DFT results

| crystal | space group | case | method | remark | result | expt. |
|---|---|---|---|---|---|---|
| NaO₃Cl(001) surface | P2₁/m | 6.2 Å film | PBEsol | - | specific surface energy 0.1 J/m² | - |
| Co₂CrFe₃O₈ | R-3m | - | rigid-ion Morse (force field) | not the ground state | incompressibility 179 GPa | - |
| TaMoSSe₃ | P3m1 | - | optB88-vdW | doubtful | N(E) within ~0.4 eV of EF 0.384 states/eV per atom | - |
| Ti₃Pb | - | (0001) surface slab, about 10 Å thick, with Al for the outermost Pb | PBEsol | - | N(E) within ~0.2 eV of EF 1.345 states/eV per atom; spin polarization ratio near the Fermi energy 15.07 %; maximum site-projected spin moment 0.466 Bohr magnetons | - |
| Sn6Al2Si13Ge21 | P1 | far pair | AM05 | - | calculated energy separation between the highest filled and lowest empty states 0.000 eV | - |
| ordered GaAs₀.₆Sb₀.₄(100) surface | C2 | 18.8 Å film | PBE | - | mean nearest-neighbor separation 2.546 Å; film thickness measured between the outermost atomic centers 18.01 Å; shortest nearest-neighbor distance 2.474 Å | - |
| La₂O₃(0001) surface | P-3m1 | 5.9 Å film | LDA | - | CBM depth below vacuum 1.9 eV | La2O3 (P-3m1): electron affinity = 1.9 eV |
| Li7ZnSi4 | Cm | middle pair | PBEsol | - | shortest Zn–Zn distance 3.607 Å | - |
| hcp Ag(0001) surface | P6₃/mmc | 14.1 Å film | SCC-DFTB (tight binding) | - | N(E) within ~0.2 eV of EF 0.354 states/eV per atom | - |
| MnPSe₃ | C2/m | free-standing 2D crystal, 2 layers | rev-vdW-DF2 | - | electron work function 5.0 eV | - |
| HfZr₂TiO₈ | Cmmm | neutral oxygen vacancy (V_O) (next to 1 Ti and 2 Zr), 24-atom cell | PBE | - | calculated largest eigenvalue gap in the neighborhood of the Fermi level 2.538 eV; calculated energy separation between the highest filled and lowest empty states 0.046 eV | - |
| ordered NbAs₁.₅P₀.₅(100) surface | C2/m | 9.2 Å film | PBE | - | electron work function 4.7 eV | - |
| ordered Sn₀.₁₂₅Si₀.₈₇₅ | P-43m | neutral tin on the silicon site (Sn_Si) (next to 4 Si), 32-atom cell, Si-rich | LDA | - | formation energy E_f -0.2 eV | - |
| α-SnSe | - | free-standing 2D crystal, 4 layers | HSE06@PBE | - | calculated direct gap Eg,dir 1.331 eV | bulk SnSe (orthorhombic layered Pmcn, Pnma): smallest direct gap = 1.05 eV (300 K, polarised white-light reflection/transmission) |
| ScAl₂N₃ | P6₃mc | carbon substitutional on nitrogen (C_N) (next to 3 Al and 1 Sc), 4.17% C | PBEsol | - | M_tot per cell 1 Bohr magnetons; maximum site-projected spin moment 0.390 Bohr magnetons | - |
| Zn₂GaAl₃O₈ | P1 | neutral oxygen vacancy (V_O) (site 7 of 8), 28-atom cell, from the pure elements | MACE-MPA-0 (machine-learned potential) | - | formation energy E_f 4.3 eV | - |
| AuAg5 | P-3m1 | neutral Ag vacancy (site 2 of 3), 24-atom cell, Au-rich | PBEsol | doubtful | formation energy E_f 1.0 eV | - |
| AuCuIn₂ | P-3m1 | - | PBEsol | - | atomic volume 20 A^3/atom | - |
| α-quartz SiO₂(0001) surface | - | 5.5 Å film | LDA | - | ionization energy 8.3 eV | SiO2 (amorphous): ionisation energy = 9.4 eV |
| Se | P3₁21 | neutral oxygen interstitial (Oᵢ), under -0.8% of biaxial strain in the (0001) plane, 27-atom cell | PBE | - | maximum atomic displacement in the host lattice 0.482 Å | - |
| Na₄SeSO₈ | F222 | fluorine substitutional on oxygen (F_O) (4-fold site), 1 in 16 | r2SCAN+D3(BJ)-ATM | - | M_tot per cell 1 Bohr magnetons; maximum site-projected spin moment 0.217 Bohr magnetons | - |
| W₂Mo(010) surface | Fmmm | 6.7 Å film | LDA | - | N(E) within ~0.2 eV of EF 0.883 states/eV per atom | - |
| Cd2ZnSeTe2 | Imm2 | (010) surface, 10.9 Å film | LDA | - | mean nearest-neighbor separation 2.591 Å; film thickness measured between the outermost atomic centers 9.326 Å; shortest nearest-neighbor distance 2.432 Å | - |
| BaNiS₂(100) surface | P4/nmm | 8.7 Å film | PBEsol | - | N(E) within ~0.2 eV of EF 0.691 states/eV per atom | - |
| B2 TiOs | - | gold substitutional on osmium (Au_Os), 1 in 16 | PET-OMat-S (machine-learned potential) | - | substitution energy 1.4 eV | - |
| Ge3Si5 | P3m1 | neutral Si vacancy (site 4 of 5), 32-atom cell, Si-rich | MACE-MPA-0 (machine-learned potential) | - | formation energy E_f 2.8 eV | - |
| ordered NbAs₀.₅P₀.₅(100) surface | Imm2 | 8.4 Å film | optB88-vdW | - | electron work function 4.9 eV | - |
| BiSeI | Pnma | - | LDA | doubtful | hole eff. mass (directional harmonic avg.) 0.533 mₑ | - |
| MnFeNi | P3m1 | neutral nickel vacancy (V_Ni), 27-atom cell | r2SCAN | doubtful: the cells may be in different spin or electronic states, so their differences needn't come from the stated change | N(E) within ~0.4 eV of EF 0.911 states/eV per atom; M_tot per cell 56.65 Bohr magnetons | - |
| FeCo₂Pt | Pmmm | neutral cobalt vacancy (V_Co), 32-atom cell, from the pure elements | PET-OMat-S (machine-learned potential) | - | formation energy E_f 1.7 eV | - |
| ordered In₀.₅Ga₀.₅Se | P6₃mc | free-standing 2D crystal, 2 layers | r2SCAN+D3(BJ) | doubtful | ionization energy 6.1 eV | - |
| MoGeC₂ | P3m1 | - | PBEsol | - | cell parameter a 3.188 Å; unit cell dimension c 11.14 Å; mass per unit volume 6.523 g/cc; mean nearest-neighbor separation 1.977 Å; shortest nearest-neighbor distance 1.954 Å | - |